Calculated properties

Compound	Symmetry	Theory	Result	experiment
Mg<sub>2</sub>NbO<sub>3</sub>	C2/m	vdW-DF-cx+U	theoretical bandgap 0.00 eV	-
anatase (TiO<sub>2</sub>)	-	DFT (PBEsol)	average volume per atom 11.3 A^3/atom	volume 11.37 Å³/atom (298 K, diffraction)
antiperovskite La<sub>3</sub>AlC	-	DFT (r2SCAN)	lattice constant a 5.220 Å; ρ 5.321 g cm⁻³; ⟨d<sub>NN</sub>⟩ 2.826 Å; mean bond length at the La site for 2-fold coordination 2.610 Å	-
As<sub>2</sub>O<sub>3</sub>	P-42<sub>1</sub>c	DFT (r2SCAN)	lowest optical-branch frequency at the BZ center (negative for an imaginary mode) 10.31 1/cm; average high-frequency dielectric constant 3.465; n<sub>∞</sub> (orientational average) 1.861; birefringence n<sub>∥</sub> − n<sub>⊥</sub> relative to the optic axis 0.260	As2O3 (claudetite, P21/c): size of the birefringence 0.14 (greatest minus least index); As2O3 (isotropic, octahedral form, Fd-3m): refractive index 1.755 (at 589 nm, made by sublimation)